Computed values

crystal & space group & system & measured & functional & remark & result \\
\hline
AgLiTaNbO6 & R3 & - & - & vdW-DF-cx & doubtful: it includes the strain energy of another functional's geometry & formation energy per atom -2.45 eV/atom \\
L12 TiPt3 & Pm-3m & ε_biax = -1.2% in the (001) plane & unstrained TiPt3 (Pm-3m): volume 14.80 Å³/atom (diffraction) & AM05 & - & volume 14.5 A^3/atom \\
Sn3MgO4 & P4mm & - & - & HSE & - & calculated minimum direct band gap 2.522 eV \\
Ge2Au2Te5 & P-3m1 & - & - & r2SCAN+rVV10 & - & lowest zone-center optical phonon frequency (negative if imaginary) -31.03 cm⁻¹ \\
Ge2Si5C5 & Cm & - & - & rVV10 & - & calculated electronic band gap 0.00 eV \\
SnCdO2 & P4mm & under 3 GPa & - & PBE+D3(BJ) & - & volume 15.7 A^3/atom \\
Ta3As5 & Pmmm & - & - & PET-OMAD-S (machine-learned potential) & - & volume 16.6 A^3/atom \\
Ti2AlGaO6 & R3 & +3% biaxial strain in the (0001) plane, other dimensions held & - & GGA-PBEsol & - & net magnetic moment μ 0.20 μB per atom \\
YTaN2F2 & P-4m2 & - & - & rSCAN & - & calculated electronic band gap 2.22 eV \\
ScTaO4 (scandium tantalate) & P-4m2 & - & - & GGA-PBE & doubtful: it includes the strain energy of another functional's geometry & formation energy per atom -3.09 eV/atom \\
BiFeO3 & R3m & - & - & GGA-PBE & not the ground state & formation energy per atom -1.14 eV/atom \\
Nb2CN & Pmmn & - & - & GGA-PBEsol & - & volume 10.8 A^3/atom \\
CsNaPb2I6 & P4/mmm & - & - & GGA-PBEsol & - & electron effective mass m* 0.16 m_0 \\
TiMo3C4 & C2/m & ε_biax = +1% in the (001) plane & - & WC & - & calculated electronic band gap 0.00 eV \\
CrSb2 (chromium diantimonide) & Fdd2 & - & CrSb2 (marcasite/loellingite type, Pnnm): ordered moment 1.94 μB (for Cr, 4 K, neutron diffraction) & GGA-PBEsol & - & density of states within about 0.4 eV of the Fermi energy 0.348 states/eV per atom; largest single-site spin moment (m_max) 2.466 Bohr magnetons \\
Ag2InSn & P4/mmm & +1% biaxial strain in the (001) plane & - & GGA-PBEsol & - & volume 20.6 A^3/atom \\
C54 titanium disilicide & - & uniaxially strained by -1.5% along [001] & unstrained TiSi2 (Fddd): volume 14.14 Å³/atom (diffraction) & GGA-PBE & - & volume 14.0 A^3/atom \\
Cd6S5Se & P3m1 & -0.8% biaxial strain in the (10-10) plane & - & GLLB-SC & - & electron effective mass m* 0.16 m_0 \\
NiBi2HfO6 & R3 & - & - & PBE+U & - & net magnetic moment μ 0.20 μB per atom \\
Na2Zn2CSe & P4mm & uniaxially strained by -1.2% along [001] & - & GGA-PBEsol & doubtful & m_h* (harmonic average over directions) 0.685 m_0 \\
VZrS2Se2 & P-3m1 & - & - & PBE+D3(BJ) & - & formation energy per atom -1.05 eV/atom \\
Cd2HgZnSe4 & P3m1 & - & - & Stillinger-Weber (force field) & without LO-TO splitting & highest Γ-point phonon frequency 312 cm⁻¹ \\
Y3MnB7 & Cmcm & - & - & GGA-PBE & - & formation energy per atom -0.61 eV/atom \\
ScMn2O4 & Imma & - & - & PBE+U & - & largest single-site spin moment (m_max) 4.560 Bohr magnetons \\
W2MoO9 & Cmmm & under 5 GPa & - & GGA-PBE & - & maximum first-shell bond length around tungsten 1.907 Å; volume change -2.774 % \\
HfMoN2 & P-3m1 & P-3m1 ordering, 25% unlike pairs & - & LDA & - & density of states within about 0.4 eV of the Fermi energy 0.393 states/eV per atom \\
Sr2TiSnO6 & C2/m & - & - & GGA-PBE & - & calculated electronic band gap 2.77 eV \\
PbSe (lead selenide) & - & two-dimensional (2D) nanosheet & - & HSEsol & doubtful & valence band maximum below the vacuum level 5.11 eV \\
ZrTi2N3 & I4/mmm & - & - & r²SCAN & - & density of states within about 0.2 eV of the Fermi energy 0.377 states/eV per atom \\
Ba2ZrSi2O8 & P4bm & - & - & GGA-PBE & doubtful & m_h* (harmonic average over directions) 3.136 m_0 \\
ZrTiO4 (zirconium titanate) & P-4m2 & under 5 GPa & ZrTiO4 (alloy, Pbcn) at ambient pressure: band gap 3.65 eV (diffuse reflectance at room temperature) & GGA-PBE & - & calculated minimum direct band gap 2.537 eV \\
beta-ThNi2P2 & - & ε_biax = +2.25% in the (100) plane & - & GGA-PBEsol & - & volume 15.1 A^3/atom \\